Simulation summary

formula & space group & case & method & computed bandgap energy [eV] & experiment \\
\hline
GaScO₃ & R3c & +1% (0001) biaxial strain & r2SCAN & 4.04 & - \\
SnCa₆GeO₂ & P4/mmm & +1.2% (001) biaxial strain & HSE06 & 0.30 & - \\
TaNbO5 & C2/m & +1% uniaxial strain along [010] & BLYP & 1.68 & - \\
Sn₃N₄ & I4̄3d & - & HSE06@PBE & 0.78 & Sn3N4 (γ, spinel, Fd-3m): band gap 1.55 eV \\
ordered MoSe₀.₂₅Te₁.₇₅ & P3m1 & - & GLLB-SC & 0.71 & - \\
W₂NbTa₂C₅ & C2/m & +0.75% uniaxial deformation along [001] & r2SCAN & 0.00 & - \\
ordered Ga₀.₆Al₀.₄N & I4̄m2 & uniaxial strain ∥ [100]: +2%, transverse dimensions constant & PBE & 2.11 & Ga0.6Al0.4N (alloy, wurtzite, P63mc): band gap 4.22 eV (film, 295 K, optical transmission) \\
Co₂CTe & Pmn2₁ & - & RPBE & 0.00 & - \\
BiOI & - & 2D sheet, ε = +3% along the shortest lattice translation, zero transverse strain & PBE0@PBE & 2.97 & - \\
SbBN2 & P-3m1 & +4.5% uniaxial strain along [0001] & LDA & 1.53 & - \\
GaRe₃ & Cmcm & - & LDA & 0.00 & - \\
VTiTa₂C₄ & C2/m & +2% uniaxial deformation along [010] & PBEsol & 0.00 & - \\
ZrAl₂MgO₆ & R32 & at a pressure of 1.5 GPa & MS2 & 4.04 & - \\
GaN & P6₃/mmc & - & HSE06+SOC & 2.33 & GaN (hexagonal (C6v)): band gap 3.5 eV (single crystal, direct) \\
HfO2 & Pbcn & - & optB88-vdW & 4.79 & HfO2 (phase not stated): band gap 6.0 eV (gate dielectric) \\
PdAg & P-6m2 & - & r2SCAN & 0.00 & - \\
Al3P2As & Pmm2 & +3.6% shear strain between [001] and [100] & LDA & 1.07 & - \\
SnSrO₃ & Pm3̄m & at the lattice parameters of SrTiO₃ & GW (G0W0@LDA) & 4.78 & unstrained SnSrO3 (Pnma): band gap 4.0 eV (approximate value) \\
NbV₂CN₂ & Pm & - & LAK & 0.00 & - \\
SnMgN₂ & P6̄m2 & - & HSE06+D3(BJ) & 0.00 & SnMgN2 (alloy, Fm-3m): band gap 2.3 eV \\
ordered In₀.₅Ga₀.₅N & P4̄m2 & - & GW (G0W0@PBE) & 0.92 & In0.5Ga0.5N (alloy, wurtzite, P63mc): band gap 1.75 eV (film, 295 K, optical absorption) \\
A-type Pr₂O₃ & P3̄m1 & -2% (101̄0) biaxial strain & PBE & 0.00 & Pr2O3 (P-3m1): optical gap 3.9 eV (at an unstated temperature, on a single crystal) \\
Li₄H₃O₃I & P2₁/m & at the lattice parameters of Li₄H₃O₃Br & HSE06@PBE & 5.79 & - \\
ordered Cd₀.₅Mg₀.₅Se & P3m1 & - & LDA & 1.16 & - \\
ordered Zr₀.₅Ti₀.₅O₂ & I4̄m2 & - & HSE06 & 3.61 & Zr0.5Ti0.5O2 (alloy, Pbcn): band gap 3.65 eV (diffuse reflectance at room temperature) \\
GaIn₂P₃ & Imm2 & -0.8% uniaxial deformation along [001] & r2SCAN & 1.31 & - \\
Sb2STe2 & C2/m & +2.25% shear strain between [010] and [100] & LDA & 0.00 & - \\
In₂B₃N₄P & R3m & - & r2SCAN+rVV10 & 0.00 & - \\
Mo₆SbS₈ & R3̄ & (0001) in-plane biaxial strain of +4.5%, no out-of-plane cell relaxation & PBEsol & 0.00 & - \\
BiBaLi & P6̄2m & uniaxial strain ∥ [0001]: +2%, transverse dimensions constant & HSE06@PBE & 1.09 & - \\
As₂Se₃ & - & 2D sheet & HSE06@PBE & 1.29 & - \\
Mo₂HfN₃ & C2/m & ordering with C2/m symmetry, 33% of pairs unlike & PW91 & 0.00 & - \\